Simulation summary

HfZr2MoN4 (Cm) was studied in optB88-vdW, where its volume equals 11.9 Å³ per atom. Ba1 O6 Sn1 Sr1 Ti1 (P4mm, tetragonal) (1 + 1 superlattice) was studied in SevenNet-l3i5 (machine-learned potential), where its volume equals 13.5 Å³ per atom. Within DFT (PBE), Pb1 S1 Sn1 Te1 (Pm, monoclinic) (4 + 4 superlattice) is found to have a volume of 32.3 Å³ per atom. Within DFT (PBE), Fe2CoNiB4 (Pm) (1 + 1 superlattice) is found to have a volume of 7.9 Å³ per atom. CsSnBrCl₂ perovskite (P4/mmm, tetragonal) was studied in DFT (PBEsol), where its volume equals 35.2 Å³ per atom. Within PET-OMAD-S (machine-learned potential), chalcopyrite AgAlSe₂ is found to have a volume of 24.1 Å³ per atom. As measured, AgAlSe2 (I-42d) has a volume of 23.83 Å³/atom (diffraction). Co1 Fe1 Ni1 Pt1 (R3m, rhombohedral) was studied in EAM (force field), where its volume equals 11.9 Å³ per atom. S1 Se1 W1 (P3̄m1, trigonal) (2 + 2 superlattice) was studied in r2SCAN+D3(BJ), where its volume equals 19.2 Å³ per atom. Within DFT (PBE), SrO2 (I4/mmm) is found to have a volume of 14.4 Å³ per atom. Experiment gives it a volume of 13.76 Å³/atom (diffraction). Bi1 In2 Sb1 (R3m, rhombohedral) was studied in PET-MAD-S 1.6 (machine-learned potential), where its volume equals 36.6 Å³ per atom. FeWSi2 (Amm2) was studied in DFT (PBEsol), where its volume equals 13.0 Å³ per atom. Al1 Ga1 In2 N6 Sc2 (Pmm2, orthorhombic) (2 + 2 superlattice) was studied in PET-MAD-S 1.6+D3(BJ) (machine-learned potential), where its volume equals 10.8 Å³ per atom. Within PET-OMat-S (machine-learned potential), zinc-blende SiGe (F-43m) (1 + 1 superlattice) is found to have a volume of 22.0 Å³ per atom. Within TPSS, Bi1 Cl2 O2 Y1 (P4mm, tetragonal) (1 + 1 superlattice) is found to have a volume of 17.8 Å³ per atom. Within DFT-LDA, PtPdGe2 (Pmc21) is found to have a volume of 15.8 Å³ per atom. Within DFT-LDA, Ge-I is found to have a volume of 22.8 Å³ per atom. Experiment gives Ge (Fd-3m) a volume of 22.63 Å³/atom (diffraction).